Simulation summary

Compound; Space group; Case; Method; Remark; Volume [Å³ per atom]; measured
Ca2MgGa3; R-3m; -; BLYP; -; 23.4; -
Pd5In; R32; -; PET-OMat-S (machine-learned potential); -; 16.1; -
NbRh2; Fd-3m; -; optB86b-vdW; -; 15.4; -
In2BNP2; Cm; -; vdW-DF2; -; 18.7; -
Be2Ge2P3Sb; C2; -; GGA-PBEsol; -; 18.9; -
NbOIBr; P1; -; LDA; doubtful; 24.2; -
MnCr2Se4; P-1; -1% biaxial strain in the (001) plane; r²SCAN; doubtful; 20.1; -
LaNb2Al4; I4/mmm; -; MACE-MPA-0 (machine-learned potential); -; 19.4; -
InGa4P2As3; R3m; -; GGA-PBEsol; -; 22.7; -
AuInSn; Pmn21; -; GGA-PBEsol; -; 23.9; -
Sn5S2Se2Te; R3m; +2.4% biaxial strain in the (10-10) plane; HSE03; -; 28.3; -
CoPdPt2N; P4/mmm; -; LDA; -; 12.5; -
NbNiCuAl; P63mc; -; PET-OMat-S (machine-learned potential); -; 14.1; -
Al4P3As; P-4m2; +0.8% uniaxial strain along [100]; r²SCAN; -; 21.1; -
CdIn2SnO6; R-3; -; PET-MAD-S 1.6 (machine-learned potential); -; 13.4; -
YbAgRuSi2; F222; -; HSE06; -; 17.3; -
Ga4CO4; I-4; +1% uniaxial strain along [110]; GGA-PBEsol; -; 13.0; -
KAgZrF6; P312; at 20 GPa; HSE12+SOC; -; 12.9; -
Li2InGaSe4; I-4; +2% uniaxial strain along [001]; PET-OMat-S (machine-learned potential); -; 25.7; -
Ni2Cu3; C2/m; -; r²SCAN; -; 11.0; -
KBeP; P-6m2; -; LDA; -; 19.5; -
Pb2STe; I-42d; -; optPBE-vdW; -; 42.6; -
tetradymite-type Bi2Se2Te; -; +1.5% biaxial strain in the (0001) plane; GFN1-xTB (tight binding); -; 27.6; unstrained Bi2Se2Te (R-3m): volume = 29.43 Å³/atom (diffraction)
B3 BeS; -; -1% biaxial strain in the (111) plane; r²SCAN; -; 14.2; -